Computed values

With vdW-DF3-opt2, we obtain for PdAu2F5 [C2/m] (remark: doubtful: the average over energy may be far from the value at the Fermi level itself, and can even change the other way) a mean density of states in a window of roughly ±0.2 eV centred on EF of 0.350 states/eV per atom.

With WC, we obtain for CoIn₅Y [P4/mmm] a reflectivity at 589 nm of 66.59 %, a real refractive index (589 nm) of 3.702, a k at 589 nm of 4.713, a real refractive index (193 nm) of 0.689 and a k at 193 nm of 2.232.

With SevenNet-0 (machine-learned potential), we obtain for Ag₂F₂SeSr₂Te [Cmm2] a formation energy from the elements of -1.99 eV atom⁻¹.

With WC, we obtain for LiCoC2O6 [R-3] a calculated minimum direct energy gap of 1.446 eV.

With DFT-HSE06, we obtain for Sc2GeO4 [R-3m] (at 6 GPa) a calculated minimum direct energy gap of 3.175 eV.

Calculations on C₁₀H₈N₂S₂ [P2₁/c] (under an applied pressure of 4 GPa) with r2SCAN+D3(BJ)-ATM yield an atomic volume of 8.9 A^3/atom. When C10H8N2S2 (P21/c) at ambient pressure is measured, the volume is 10.94 Å³/atom (153 K, diffraction).

With DFT-PBEsol, we obtain for V2AlO6 [C2/m] a mean density of states in a window of roughly ±0.2 eV centred on EF of 0.398 states/eV per atom, a spin polarization near the Fermi level of 81.36 % and a max. atomic spin moment ms of 0.484 μB.

Calculations on Ge₃U [Pm3̄m] with DFT-PBEsol yield a C44 of 94.29 GPa, a Poisson's ratio (Voigt–Reuss–Hill average) of 0.246, an isotropic aggregate VP of 4.616 km/s, a transverse wave speed cT in a polycrystalline solid of 2.677 km/s and an elastic Debye temperature θD of 339.0 K.

Calculations on CGaHf₂ [R3m] with DFT-r2SCAN yield a C13 of 67.60 GPa, a C33 of 277.3 GPa, a C44 of 91.16 GPa, a Poisson's ratio (Voigt–Reuss–Hill average) of 0.210, an isotropic aggregate VP of 5.053 km/s and a transverse wave speed cT in a polycrystalline solid of 3.061 km/s.

With PET-OMat-S (machine-learned potential), we obtain for IrScSi₂Ti [C2/m] an atomic volume of 16.1 A^3/atom.

Calculations on TaSn2Pt2S10 [C2/m] with r2SCAN+D3(BJ) yield a formation energy from the elements of -0.64 eV atom⁻¹.

With MACE-MPA-0 (machine-learned potential), we obtain for Ge₂Nb₂TaV [Immm] a formation energy from the elements of -0.41 eV atom⁻¹.

Calculations on α-OPb [P4/nmm] with TASK yield a hole effective mass (harmonic mean over directions) of 2.839 m₀.

With DFT-r2SCAN, we obtain for Nb3Ir3Ge2Si [P-62m] (remark: doubtful: it includes the strain energy of another functional's geometry) a formation energy from the elements of -0.62 eV atom⁻¹.

With PET-OMat-S (machine-learned potential), we obtain for AgCu₄Dy [F4̄3m] (-1% isotropic strain within the (111) plane) an atomic volume of 15.0 A^3/atom.

With rev-vdW-DF2, we obtain for Cl₆OSTi [P1̄] (under an applied pressure of 2 GPa) an effective mass of electrons of 1.92 m₀.